Simulation summary

Crystal & Symmetry & Case & Method & Remark & Result & experiment \\
\hline
WMoS₂Se₂ & P3m1 & 2 GPa & GLLB-SC & - & computed bandgap 1.0 eV & WMoS2Se2 (alloy, P63/mmc): optical gap = 1.74 eV (nanostructure, UV-Vis absorbance) \\
MoSSe & P-3m1 & - & rev-vdW-DF2 & - & mean atomic volume 19 Å³/atom & - \\
WMoSe₂Te₂ & P3m1 & -0.5% (0001) biaxial strain & PBE+rVV10L & - & hole effective mass (harmonic mean over directions) 1.071 m_e & - \\
GeHf₅N₈ & I-4 & - & PBE & - & hole effective mass (harmonic mean over directions) 1.676 m_e & - \\
GaAlSb₂ & R3m & - & PBEsol & - & G_VRH 30.03 GPa; Young's modulus (Voigt–Reuss–Hill average) 75.71 GPa; elastic constant C11 97.87 GPa; elastic constant C12 32.75 GPa; elastic constant C13 27.27 GPa & - \\
MgZn₃HfO₆ & R3m & - & LAK & doubtful: it includes the strain energy of another functional's geometry & enthalpy of formation -2.5 eV atom⁻¹ & - \\
Al₆PAs₃Sb₂ & P3m1 & - & SevenNet-l3i5 (machine-learned potential) & - & mean atomic volume 25 Å³/atom & - \\
hexagonal indium nitride & - & - & MS2 & - & enthalpy of formation 0.1 eV atom⁻¹ & formation enthalpy = -21 kJ/mol (wurtzite, 298 K) \\
HgCdC₂O₆ & R-3 & - & PBE & - & mean atomic volume 13 Å³/atom & - \\
Re₃B & Cmcm & under uniaxial strain of -1% in the [100] direction & PBEsol & - & density of states N(E) averaged over approximately E_F ± 0.2 eV 0.532 states/eV per atom; strain energy 1.685 meV/atom; uniaxial stress σ (positive in tension) -4.528 GPa & - \\
LaAgO₃ & Pm-3m & 10 GPa & rSCAN & - & density of states N(E) averaged over approximately E_F ± 0.2 eV 0.159 states/eV per atom & - \\
CdZnO₂ & R-3m & - & PBE & doubtful & density of states N(E) averaged over approximately E_F ± 0.2 eV 0.017 states/eV per atom & - \\
rock-salt titanium nitride & - & under uniaxial strain of +0.75% in the [111] direction & rev-vdW-DF2 & - & mean atomic volume 10 Å³/atom & unstrained TiN (Fm-3m): volume = 9.49 Å³/atom (diffraction) \\
GaGe₂InTe₅ & P3m1 & - & LDA & - & mean atomic volume 27 Å³/atom & - \\
SnGe2Si2 & R3m & - & PET-OMat-S (machine-learned potential) & - & mean atomic volume 25 Å³/atom & - \\
matlockite-type BaFBr & P4/nmm & +2.4% uniaxial strain along [110], other dimensions held & HSE06 & - & computed lowest direct band-gap energy E_dir 6.094 eV & unstrained BaFBr (P4/nmm): band gap = 8.3 eV (excitation spectrum threshold) \\
Pd₃Ni₃GeSi₂ & P-6 & (0001) plane strained biaxially by +1.5%, remaining dimensions unchanged & PBEsol & - & density of states N(E) averaged over approximately E_F ± 0.2 eV 0.279 states/eV per atom & - \\
rock-salt lithium fluoride & - & +1% (001) biaxial strain & HSE06@PBE & - & computed bandgap 10.9 eV & unstrained LiF (Fm-3m): band gap = 14.2 eV \\
HfMo₃N₄ & C2/m & under uniaxial strain of +2.4% in the [100] direction & PBE & - & longest Mo–X distance (X = first-shell neighbor) 2.257 Å; mean lateral strain ε_lat -0.624 % & - \\
MoTi₃Si₄ & Pmmm & - & r2SCAN & - & computed bandgap 0.0 eV & - \\
Ni₃Fe & R-3m & under uniaxial strain of -2% in the [11-20] direction & MACE-MPA-0 (machine-learned potential) & - & strain energy 3.522 meV/atom; uniaxial stress σ (positive in tension) -5.279 GPa & - \\
Ta3Mo3N4 & P4mm & +1% uniaxial strain along [110] & SevenNet-0 (machine-learned potential) & - & mean atomic volume 12 Å³/atom & - \\
simple cubic antimony & - & - & PBE & - & mean magnitude of the group velocity on the Fermi surface 15.54 10⁵ m/s & - \\
SnCSi₂O₈ & C2 & -1.5% (001) biaxial strain & PBEsol & - & m_e* 0.67 m_e & - \\